With DFT (PBE), we obtain for Al substituting for Si (8-fold site) in Ca5Si3 (Fmmm) (1 in 12) (remark: doubtful: it includes the strain energy of another functional's geometry) a substitution energy of 0.8 eV.

With r²SCAN+rVV10, we obtain for ZrSnSe₄ (C2/m, no. 12) a density of states within about 0.2 eV of the Fermi level of 0.155 states/eV per atom.

With RPBE, we obtain for a neutral Si-on-Pb antisite defect (SiPb) (next to 1 Si) in a sheet of Pb₃SiC₂ (supercell size: 24 atoms, reference: pure elements) a defect formation energy of 0.9 eV.

With DFT (PBEsol), we obtain for a neutral Cu-on-Al antisite defect (CuAl) in Ti₂CuAl (P4/mmm, no. 123) (supercell of 32 atoms) a density of states within about 0.4 eV of the Fermi level of 1.052 states/eV per atom.

Calculations on Sc₂InN₃ (0 0 1) (Immm, no. 71) (19.2 Å thick film) with DFT-LDA yield an ionization potential of 4.1 eV.

With DFT (PBEsol), we obtain for rhombohedral perovskite lanthanum aluminate (11-20) (10.7 Å thick film) an ionization potential of 6.3 eV.

Calculations on Nowotny–Juza lithium zinc nitride (1 1 0) (5.2 Å thick film) with HSE06@PBE yield a calculated band gap of 1.6 eV. When bulk LiZnN (F-43m) is measured, the band gap is 1.98 eV (photoacoustic spectroscopy).

Calculations on CrCo₂Si (Fm-3m, no. 225) with DFT (PBEsol) yield a lattice constant a of 5.566 Å, a density of 7.624 g/cm³, a mean distance to the nearest neighbour of 2.410 Å and a shortest distance between two atoms of 2.410 Å.

With DFT (PBEsol), we obtain for Li₂AgSn₂ (0 0 1) (I4₁/amd, no. 141) (14.9 Å thick film) a surface energy of 1.1 J/m².

With hybrid DFT (HSE06), we obtain for a neutral Rb interstitial in rock-salt RbCl (Fm-3m) (32-atom cell) (remark: doubtful) a net spin moment of the cell of 0.990 μB.

Calculations on Na (Fm-3m) with r²SCAN+SOC yield a density of states within about 0.4 eV of the Fermi level of 0.488 states/eV per atom.

With DFT-LDA, we obtain for S substituting for N (site 1 of 4) in Pb3Si3N8 (C2) (6.25% S) (remark: doubtful) a density of states within about 0.4 eV of the Fermi level of 0.108 states/eV per atom.

With DFT-LDA, we obtain for CoAg (P-6m2, no. 187) a volume of 13 Å³ per atom.

Calculations on Cr incorporated on the W sublattice (CrW) (next to 4 Mo and 4 W) in W₃Mo₄ (R3m, no. 160) (substituted fraction x = 1/12) with DFT (PBEsol) yield a lattice constant a of 4.427 Å, a lattice constant c of 18.94 Å, a mean distance from the doped site to its 8 nearest neighbours of 2.683 Å and a change in volume per atom of -0.924 %.

Calculations on ordered Ta₀.₅Nb₀.₅ (Pm-3m, no. 221) with DFT (r2SCAN) yield a density of states within about 0.4 eV of the Fermi level of 1.307 states/eV per atom, a shear modulus (Hill average) of 49.87 GPa, a Young's modulus (Hill average) of 137.6 GPa, an energy of mixing from Nb and Ta in the Im-3m structure of 2.124 meV/atom, a Poisson's ratio (Hill average) of 0.379 and a longitudinal speed of sound in a polycrystal of 4.512 km/s.

Calculations on PtNi₄Al₅ (1 1 0) (P4/mmm, no. 123) (6.1 Å thick film) with DFT (r2SCAN) (remark: doubtful: it includes the strain energy of another functional's geometry) yield a surface energy of 1.6 J/m².

With DFT (PBEsol), we obtain for a neutral missing Cd atom (VCd) (site 2 of 2) in Cd₂HgSe₃ (P3m1, no. 156) (supercell of 24 atoms) a mean outward shift of the defect site's first shell of neighbours of -0.194 Å and a largest shift of a host atom of 0.234 Å.

With DFT (PBEsol), we obtain for ordered Sn₀.₅Si₀.₅ (1 0 0) (Pmma, no. 51) (H-terminated 8.6 Å slab) a work function of 4.1 eV.

With PBE+D3, we obtain for Cd substituting for In (site 1 of 5) in In5AlAs6 (P3m1) (1 in 15) (remark: doubtful: it includes the strain energy of another functional's geometry) a substitution energy of 0.6 eV.

With DFT (PBE), we obtain for ordered Sc₀.₅Ga₀.₅N (11-20) (P3m1, no. 156) (10.2 Å thick film) a calculated smallest direct gap of 1.854 eV.

Calculations on a neutral missing C atom (VC) (next to 3 Si and 1 Ta) in TaSiC₂ (P6₃mc, no. 186) (supercell size: 32 atoms, reference: pure elements) with DFT (PBEsol) yield a defect formation energy of 1.8 eV.

Calculations on Si3GeSn2 (Imm2) with hybrid DFT (HSE06) yield a calculated widest gap near the Fermi level of 0.786 eV and a calculated gap between filled and empty levels of 0.786 eV.

With rev-vdW-DF2, we obtain for a neutral La interstitial in La2LuYO6 (Pm) (30-atom cell, from the pure elements) (remark: doubtful: it includes the strain energy of another functional's geometry) a defect formation energy of 6.5 eV.

Calculations on a (001)-cut slab of AuNiSn (ca. 12 Å thick, outermost tin exchanged for lead) with r²SCAN+rVV10 (remark: doubtful) yield a density of states within about 0.2 eV of the Fermi level of 0.606 states/eV per atom.

With PET-OMat-S+D3(BJ) (machine-learned potential), we obtain for ordered Mg₀.₅Zn₀.₅Se (P3m1, no. 156) a bulk modulus of 55 GPa.

Calculations on CuCr₂Se₄ (I4₁/amd, no. 141) with DFT (PBEsol) yield a spin polarisation near the Fermi level of 66.54 % and a largest spin moment on one atom of 2.753 μB. In the lab, CuCr2Se4 (spinel, Fd-3m) shows an ordered moment of 2.3179 μB (for Cr, 298 K, B site).

Calculations on a neutral Ga-on-As antisite defect (GaAs) in luzonite-type In₀.₇₅Ga₀.₂₅As (P-43m, no. 215) (supercell of 32 atoms) with DFT (PBE) (remark: doubtful: the moment doesn't fit the electron count, so bands are partly filled on this k-mesh) yield a net spin moment of the cell of 0.889 μB and a largest spin moment on one atom of 0.202 μB.

Calculations on Mg₆SiGe₂ (0 0 1) (Immm, no. 71) (13.5 Å thick film) with DFT (r2SCAN) yield an ionization potential of 4.0 eV.

With PET-OMat-S+D3(BJ) (machine-learned potential), we obtain for Cl incorporated on the Se sublattice (ClSe) (site 5 of 5) in TiSn₂SSe₅ (P3m1, no. 156) (substituted fraction x = 1/20) a substitution energy of -1.0 eV.

With DFT (r2SCAN), we obtain for B₂NAs (0 1 0) (C2/m, no. 12) (5.3 Å thick film) (remark: doubtful: it includes the strain energy of another functional's geometry) a surface energy of 0.7 J/m².

Calculations on In incorporated on the Ti sublattice (InTi) (site 1 of 2) in HfWTi₂O₈ (Pmm2, no. 25) (substituted fraction x = 1/4) with DFT (PBEsol) yield a substitution energy of 3.9 eV.

Calculations on a neutral missing Co atom (VCo) (site 1 of 3) in Li₄Co₃OF₈ (Cm, no. 8) (supercell of 48 atoms) with DFT (r2SCAN) yield a net spin moment of the cell of 22 μB and a largest spin moment on one atom of 2.615 μB.